Calculated properties

compound & space group & case & theory & remark & result & observed \\
\hline
Al$_2$AuSc$_3$ & P4/mmm & - & GGA-PBEsol & without LO-TO splitting & highest zone-center phonon frequency 279 cm⁻¹ & - \\
LaPdIn4 & Cmcm & (110) surface, 13.2 Å film & r²SCAN+rVV10 & - & surface energy 1.11 J/m² & - \\
Sn$_8$Cu$_2$AuPd$_3$ & Pm & - & HSE & - & density of states within about 0.4 eV of the Fermi level 0.322 states/eV per atom; energy of mixing from Pd2CuSn4 and Au2CuSn4 in the R-3m structure -1.419 meV/atom & - \\
WPt3 & Pmmn & (100) surface, 4.5 Å film & r²SCAN+SOC & - & work function 5.38 eV & - \\
In$_2$CuAu$_6$ & P4$_2$/mnm & - & HISS & - & calculated band gap 0.00 eV & - \\
Rb2K2BeAs2 & - & (11-20) film, about 8 Å thick (on the ordered crystal's own axes), with Mg for the outermost Be & HISS & - & calculated smallest direct gap 0.933 eV & - \\
Fe$_2$MnGe & I4/mmm & - & r²SCAN & - & net magnetic moment 1.42 μB per atom & Fe2MnGe (hexagonal DO19, P63/mmc): saturation moment per atom 1.255 μB (5 K, vibrating sample magnetometry) \\
Ti5C3P2 & R-3m & - & HSE & - & density of states within about 0.4 eV of the Fermi level 0.321 states/eV per atom & - \\
Al$_2$Se$_3$ (dialuminum triselenide) & Imm2 & (110) surface plane, 7.3 Å film & HSE & - & mean distance to the nearest neighbour 2.313 Å; distance between the film's outermost nuclei 6.306 Å; shortest distance between two atoms 2.279 Å & - \\
PdRb$_2$F$_3$Br & Amm2 & (110) surface plane, 3.6 Å film & HSE & doubtful: the cells may differ in a second way, such as a distortion that only some of them made, so their differences needn't come from the stated change & calculated band gap 4.10 eV & - \\
L21 Ni$_2$MnSb & - & neutral Mn antisite on the Ni site, 32-atom cell & r²SCAN & - & density of states within about 0.4 eV of the Fermi level 0.500 states/eV per atom; spin polarisation near the Fermi level -15.29 %; net spin moment of the cell 35.59 μB; largest spin moment on one atom 3.852 μB & - \\
SnCu$_2$Tl$_2$Se$_4$ & Fmm2 & neutral vacancy on the Se sublattice (site 1 of 2), 36-atom cell, from the pure elements & MACE-MPA-0 (machine-learned potential) & - & formation energy 0.65 eV & - \\
CdZn2S3 & Imm2 & In substituting for Cd, 1 in 5 & DFT-LDA & doubtful: it includes the strain energy of another functional's geometry & substitution energy 1.20 eV & - \\
Nb$_2$Ti & I4/mmm & Hf atom occupying a Ti lattice site, 1 in 9 & r²SCAN & - & density of states within about 0.4 eV of the Fermi level 1.500 states/eV per atom & - \\
CdGeO3 & C2/c & (001) surface, 7.9 Å film & N12-SX & - & calculated band gap 2.69 eV & - \\
Zr2N2O & I4/mmm & neutral Zr interstitial, 25-atom cell & r²SCAN & doubtful: the moment doesn't fit the electron count, so bands are partly filled on this k-mesh & net spin moment of the cell 1.397 μB; largest spin moment on one atom 0.414 μB & - \\
Ag2LiPO4 & I-4 & - & vdW-DF3-opt1 & - & volume 12.2 Å³ per atom & - \\
Al$_6$GaPAs$_6$ & R3m & neutral P self-interstitial, 42-atom cell & HSE & - & calculated gap between filled and empty levels 0.259 eV; net spin moment of the cell 1 μB; largest spin moment on one atom 0.304 μB & - \\
Sn$_2$MnTiSr$_6$O$_{14}$ & Amm2 & - & BEEF-vdW & - & calculated band gap 1.22 eV & - \\
orthorhombic perovskite lanthanum gallium oxide & - & Pr atom occupying a La lattice site, 1 in 8 & HSE & doubtful & calculated widest gap near the Fermi level 4.986 eV & undoped LaGaO3 (Pnma): band gap 4.4 eV \\
Sc$_{10}$As$_3$Se$_3$ & P31m & neutral vacancy on the Sc sublattice (5-fold site), 48-atom cell & r²SCAN & - & density of states within about 0.4 eV of the Fermi level 0.698 states/eV per atom & - \\
CsKPdH2 & I4mm & (110) surface, 9.0 Å film & HSE & - & calculated band gap 1.90 eV & - \\
AlPtSc & Pnma & (001) surface plane, 3.8 Å film & GGA-PBEsol & - & work function 3.22 eV & - \\
Ru$_2$Zr$_3$Si$_4$ & C2/m & (010) surface plane, 4.0 Å film & GGA-PBEsol & - & density of states within about 0.2 eV of the Fermi level 0.846 states/eV per atom & - \\
Hf8CN5 & P1 & P substituting for N (site 4 of 5), 1 in 10 & HSE & - & substitution energy 2.43 eV & - \\
VY$_2$AsO$_8$ & I$\bar{4}$ & - & vdW-DF3-opt2 & - & volume 11.8 Å³ per atom & - \\
GaInPAs & Pmm2 & (010) surface plane, 18.3 Å film & r²SCAN & - & ionization potential 5.08 eV & - \\
Ti2Al & P-62m & (10-10) surface, 13.0 Å film & DFT-LDA & - & density of states within about 0.2 eV of the Fermi level 0.847 states/eV per atom & - \\
CuAg$_8$ & - & thin (100)-oriented layer, about 9 Å thick ({731} on the underlying cubic axes), with Au for the outermost Ag & HSE & - & calculated band gap 0.00 eV & - \\
Al$_5$CuPtCo & - & thin (110)-oriented layer, about 8 Å thick, with In for the outermost Al & r²SCAN & - & work function 4.28 eV & - \\
AlWTaTi & F$\bar{4}$3m & Sc atom occupying a Ti lattice site, 1 in 8 & HSE & - & substitution energy 0.37 eV & - \\
Sc3Zn4Si2 & P-62m & (10-10) surface, 11.1 Å film & r²SCAN & - & mean distance to the nearest neighbour 2.597 Å; distance between the film's outermost nuclei 10.18 Å; shortest distance between two atoms 2.490 Å & - \\